Calculated properties

K2CuAgHf2S6 [Amm2, #38] was studied in SevenNet-0 (machine-learned potential), where its mean atomic volume equals 22.6 Å³/atom.
alpha-PbO2-type GeO2 [Pbcn] was studied in MS-B86bl, where its mean atomic volume equals 9.4 Å³/atom. When GeO2 (P42/mnm) is measured, the volume is 9.23 Å³/atom (diffraction).
Within PBEsol, InGaAsSb [P4/mmm, #123] is found to have a mean atomic volume of 23.2 Å³/atom.
Mg2AgO6Cl [R3] was studied in PBEsol, where its mean atomic volume equals 12.6 Å³/atom.